Simulation summary

Q: What does PET-MAD-S 1.6 (machine-learned potential) give for Al1 N3 Sc1 Y1 (P3m1, #156)?
A: The enthalpy of formation is -1.74 eV/atom.

Task: estimate the HSE06@PBE result for Cd1 Cl4 K2 (I4/mmm, #139).
Answer: computed lowest direct band-gap energy E_dir 4.923 eV

Q: What does r²SCAN0 give for zinc-blende BeS (-1.5% strain applied along the [111] axis)?
A: The computed lowest direct band-gap energy E_dir is 7.765 eV.

Q: What does GW (G0W0 from PBE) give for Al2 As1 Sb1 (P-4m2, #115) (+1.2% strain applied along the [001] axis)?
A: The computed E_g is 1.31 eV.

Task: estimate the HSE06@PBE result for c-BAs (+2.4% strain applied along the [111] axis).
Answer: computed lowest direct band-gap energy E_dir 3.638 eV
In experiments on unstrained BAs (zinc blende, F-43m), the smallest direct gap is 4.12 eV (300 K, spectroscopic ellipsometry).

Q: What does PBE give for C3 Ti2 Zr1 (P-3m1, #164)?
A: The computed E_g is 0.00 eV.

Task: estimate the PET-OMat-S (machine-learned potential) result for zinc-blende CdTe (F-43m) (+0.5% biaxial strain in the (001) plane).
Answer: orientation-averaged phonon thermal conductivity at 300 K 5.870 W/(m K), lattice thermal conductivity perpendicular to the c axis at 300 K 5.886 W/(m K), κ_L along the c axis at 300 K 5.836 W/(m K) and orientation-averaged phonon thermal conductivity at 300 K for isotopically pure material 5.973 W/(m K)
Experiment gives unstrained CdTe (F-43m) a thermal conductivity of 7.5 W/(m K) (300 K). Experiment gives unstrained CdTe (zincblende, F-43m) a thermal conductivity of 0.06 W/(cm K).

Q: What does GW (G0W0 from PBE) give for B3 In1 N4 (P-43m, #215)?
A: The computed lowest direct band-gap energy E_dir is 4.576 eV.

Task: estimate the PBE+D3(BJ) result for In1 Na1 O2 (R-3m, #166) (-2.25% strain applied along the [0001] axis) (remark: doubtful).
Answer: hole effective mass (harmonic mean over directions) 1.528 m_0

Q: What does PBEsol give for rhombohedral GeTe (+1% (11-20) biaxial strain)?
A: The frequency of the lowest Γ-point optical mode (negative values denote imaginary frequencies) is 77.22 1/cm.

Q: What does LDA give for δ-Al3Ni2 (at 2 GPa)?
A: The DOS near E_F (about ±0.2 eV) is 0.250 states/eV per atom.

Q: What does PBEsol give for I1 La1 (P6_3/mmc, #194)?
A: The unit-cell edge length a is 3.908 Å, the lattice constant c is 9.456 Å, the ρ is 7.057 g/cm³ and the average nearest-neighbour interatomic distance is 3.268 Å.
Experimentally, it has a = 3.929, c = 9.712 Å (diffraction).

Q: What does r2SCAN give for Pt1 Ru2 (P-3m1, #164)?
A: The electrical resistivity at 300 K is 10.1 uOhm cm.

Task: estimate the PBEsol result for rock-salt SrS (Fm-3m, #225) (+0.5% strain applied along the [001] axis).
Answer: incompressibility 52 GPa
Experimentally, unstrained SrS (Fm-3m) has a bulk modulus of 58 GPa (powder).

Task: estimate the PBEsol result for Al2 N3 Sc1 (P3m1, #156).
Answer: Voigt–Reuss–Hill shear modulus 60.45 GPa, VRH Young's modulus 162.8 GPa, elastic stiffness constant C11 307.8 GPa, elastic stiffness constant C12 115.6 GPa and elastic stiffness constant C13 92.36 GPa

Q: What does PET-OMat-S (machine-learned potential) give for Mo3 Ti1 (Pm-3n, #223)?
A: The polycrystalline P-wave velocity is 6.086 km/s, the polycrystalline shear wave velocity is 3.194 km/s and the Debye temperature (elastic) is 421.8 K.